1. Ru4RhCoAl6 [P4mm]: WC D(E) averaged from about 0.4 eV below to about 0.4 eV above EF 0.543 states/eV per atom
2. Mg3SSeTe [P3m1]: DFT (PBE) volume per atom 27.9 Å3/atom
3. delta-TiN, (110) in-plane biaxial strain of -2%: RPBE volume per atom 9.5 Å3/atom [measured: unstrained TiN (Fm-3m): volume = 9.51 Å³/atom (diffraction)]
4. ordered AlP0.5As0.5 [Pmn21]: r2SCAN meta-GGA E_f -0.69 eV per atom
5. Ge2N2O [Cmc21], [001] axis strained uniaxially by -1.5%: DFT (PBEsol) volume per atom 13.8 Å3/atom [measured: unstrained Ge2N2O (Cmc21): volume = 13.68 Å³/atom (diffraction)]
6. Mg2CdZnO4 [R-3m]: DFT (PBEsol) volume per atom 10.3 Å3/atom
7. CdSn5O6 [Cm]: HSE06@PBE calculated energy band gap 0.87 eV
8. CuAlBr4 [Cmmm]: PBE+D3(BJ) (remark: without LO-TO splitting) highest phonon wavenumber at q = 0 (without LO–TO splitting) 331 cm⁻¹